Simulation summary

- Y3AlO6 in R-3: r2SCANh mean atomic volume 13.0 Å³/atom
- Pd3AuS4 in P42/m: DFT (r2SCAN) mean atomic volume 17.9 Å³/atom
- CeN in Fm-3m: DFT (r2SCAN) mean atomic volume 16.4 Å³/atom [observed: volume 15.73 Å³/atom (diffraction)]
- Bi2OF4 in Cmcm: r2SCAN+rVV10 mean atomic volume 14.6 Å³/atom
- Ba15EuSc16O40 in Pm: DFT (r2SCAN) mean atomic volume 15.6 Å³/atom
- Ag2Hg2SiSeS4 in P21, spin polarization neglected: DFT (r2SCAN) mean atomic volume 23.6 Å³/atom
- InNbO2 in P-6m2: r2SCAN+rVV10 mean atomic volume 13.4 Å³/atom
- Cu8Cd7PdAl8S24 in P1: r2SCANh mean atomic volume 20.3 Å³/atom
- Cs2SrBr4 in Cmce: DFT (r2SCAN) mean atomic volume 45.5 Å³/atom
- Cu3MoAsSe3 in Cm: DFT (r2SCAN) mean atomic volume 21.5 Å³/atom
- KRh4In5 in P4/nmm: r2SCAN+rVV10 mean atomic volume 22.6 Å³/atom
- InPO4 in Pnma: DFT (r2SCAN) mean atomic volume 12.7 Å³/atom [observed: InPO4 (Cmcm): volume 11.75 Å³/atom (diffraction)]
- MoGeSi in P4/nmm: rev-vdW-DF2 mean atomic volume 14.4 Å³/atom
- K2GeSi10 in Ama2: hybrid DFT (HSE06) mean atomic volume 21.2 Å³/atom
- MgNiIr5CdB2 in Cmmm: DFT (r2SCAN) mean atomic volume 12.9 Å³/atom
- Au in Fm-3m: DFT (r2SCAN) mean atomic volume 17.5 Å³/atom [observed: volume 16.96 Å³/atom (diffraction)]